DFT results

When ordered LiMgIn₀.₅Ga₀.₅O₃ in C2 is calculated with HSE (remark: without LO-TO splitting), the top zone-centre optical mode is 626 cm-1.
When CaGa₂ in P6₃/mmc is calculated with BEEF-vdW, the average volume per atom is 22.0 A^3/atom.
We ran GGA-PBEsol on IrNbPb in F-43m and found that its Poisson's ratio (Voigt–Reuss–Hill average) is 0.349, its longitudinal sound velocity v_l (polycrystalline) is 4.359 km s⁻¹, its transverse wave speed c_T in a polycrystalline solid is 2.098 km s⁻¹ and its Debye temperature Θ_D from the average sound velocity is 257.1 K.
We ran PET-OMAD-S (machine-learned potential) on CGeSi4 in P3m1 and found that its frequency of the lowest Γ-point optical mode (negative values denote imaginary frequencies) is 62.19 cm-1.
We ran GGA-PBEsol on GePb₅Te₆ in C2/m and found that its K_0 is 46 GPa.
We ran r²SCAN on GeS₄Sr₂ in P2₁/m and found that its frequency of the lowest Γ-point optical mode (negative values denote imaginary frequencies) is -49.39 cm-1, its direction-averaged optical dielectric constant is 4.548 and its directionally averaged long-wavelength refractive index is 2.133.
We ran vdW-DF-C09 on LaMg₄Y in F-43m ((110) in-plane biaxial strain of -4.5%) and found that its average volume per atom is 24.6 A^3/atom.
We ran GGA-PBEsol on Ca₄N₄Sn in P-1 (using the Ca₄TiN₄ cell parameters) and found that its calculated band gap is 1.23 eV.
We ran HSE on MoZnAl2 in I-4m2 and found that its average volume per atom is 14.5 A^3/atom.
When Mo2PtRh in Cmmm is calculated with GGA-PBEsol, the E_f is -0.26 eV atom⁻¹.
When Al₂Au₄BiSb₂Sn₃ in I-42m is calculated with HSE, the calculated band gap is 0.00 eV.
We ran DD-r2SCANH on ordered In₀.₂₅Ga₀.₇₅N in Amm2 ((001) in-plane biaxial strain of +2%) and found that its calculated band gap is 1.97 eV. Experimentally, In0.25Ga0.75N (alloy, wurtzite, P63mc) has a band gap of 2.71 eV (film, spectroscopic ellipsometry).
When Re2SSeTe2 in P3m1 is calculated with r2SCAN+SOC (remark: doubtful), the net magnetic moment μ is 0.19 μ_B/atom.
We ran r2SCAN+D3(BJ)-ATM on CuS₄V₂ in Imm2 (external pressure of 10 GPa) and found that its average volume per atom is 14.8 A^3/atom.
We ran HSE on CaZn₄ in I4/mmm (using the CaAl₄ cell parameters) and found that its calculated band gap is 0.00 eV.
When LaCeIr2Ga6 in Amm2 is calculated with MACE-MPA-0 (machine-learned potential), the E_f is -0.65 eV atom⁻¹.
We ran PET-OMAD-S (machine-learned potential) on ordered In₀.₄Ga₀.₆P₀.₄As₀.₆ in R3m and found that its frequency of the lowest Γ-point optical mode (negative values denote imaginary frequencies) is 35.76 cm-1, its mean κ_lat (T = 300 K) is 14.24 W m-1 K-1, its κ_ph(300 K) perpendicular to the c axis is 16.47 W m-1 K-1 and its directionally averaged lattice thermal conductivity at 300 K without isotope scattering is 14.36 W m-1 K-1.
When orthorhombic CuGeO3 in Pmma is calculated with HLE17 (remark: not the ground state), the calculated band gap is 0.64 eV. Experimentally, it has an optical gap of 3.5 eV (roughly, at an unstated temperature, from the absorption edge).
When HfWMo2S8 in C2 is calculated with r2SCAN+rVV10, the E_f is -1.10 eV atom⁻¹.
We ran r²SCAN on CsLiZnO2 in I-4m2 (remark: doubtful) and found that its hole effective mass m_h* harmonically averaged over directions is 2.626 mₑ.
When CoHf₂P in Amm2 is calculated with SevenNet-0 (machine-learned potential), the K_0 is 157 GPa.
We ran GGA-PBEsol on VCr3Se5S in P1 and found that its net magnetic moment μ is 0.99 μ_B/atom.
When Cs₂F₄Sr in I4/mmm ((001) in-plane biaxial strain of +1%) is calculated with r²SCAN, the strain perpendicular to the (001) plane is -0.572 %.
When Sr4Ir4TlCdSi2 in I4mm is calculated with r2SCAN+SOC, the E_f is -0.50 eV atom⁻¹.